[HISS] orthorhombic SiP2 in Pnma: theoretical bandgap = 2.27 eV [expt.: optical gap = 2.06 eV (5.5 K, A-exciton photoluminescence)]
[HSE06] Y2SnC in P63/mmc, hexagonal, (10-10) surface plane, 9.3 Å thick film: theoretical bandgap = 0.00 eV
[optB88-vdW] Mg2Sc2Ir4B in I4/mmm: theoretical bandgap = 0.00 eV
[HSE06] anti-rutile dititanium nitride, (110) surface plane, 10.4 Å thick film: theoretical bandgap = 0.00 eV
[sX-LDA] ordered Na0.25Li0.75CaTlSn in P-43m, cubic (remark: doubtful: the gap is so narrow that the bands may be crossed or inverted): theoretical bandgap = 0.14 eV
[HSEsol+SOC] MgAuZn2 in I-4m2, tetragonal, (100) surface plane, 6.1 Å thick film: theoretical bandgap = 0.00 eV
[GAM] CuHgSI in Pna21, orthorhombic: theoretical bandgap = 0.85 eV
[HISS] V5Cu in Cmmm: theoretical bandgap = 0.00 eV
[HSEsol] MnFe2CoNi2 in P4mm, tetragonal, (110) surface plane, 3.5 Å thick film: theoretical bandgap = 0.00 eV
[r2SCAN] Al2Si2S3O3 in P1, triclinic: theoretical bandgap = 2.88 eV
[HSE06] CaPb2SnTe2S2 in P2/m, monoclinic (remark: doubtful: the cell's symmetry or starting geometry may have kept it from a lower structure): theoretical bandgap = 0.44 eV
[HSE06] Mg8Au3Sn2 in Cmmm, orthorhombic, (010) surface plane, 20.5 Å thick film: theoretical bandgap = 0.00 eV
[PBEsol+DMFT] RuIr3Co, film with its surfaces parallel to the (001) planes, film thickness ~10 Å, plane indexed on the ordered lattice: theoretical bandgap = 0.00 eV
[PBEsol] NbIrCuAl in F-43m: theoretical bandgap = 0.00 eV
[PBEsol] V4AgGaC2 in P-6m2, hexagonal, (11-20) surface plane, 5.8 Å thick film: theoretical bandgap = 0.00 eV
[HSE12s] zirconium oxide (ZrO2), film with its surfaces parallel to the (110) planes, slab thickness of about 7 Å: theoretical bandgap = 5.43 eV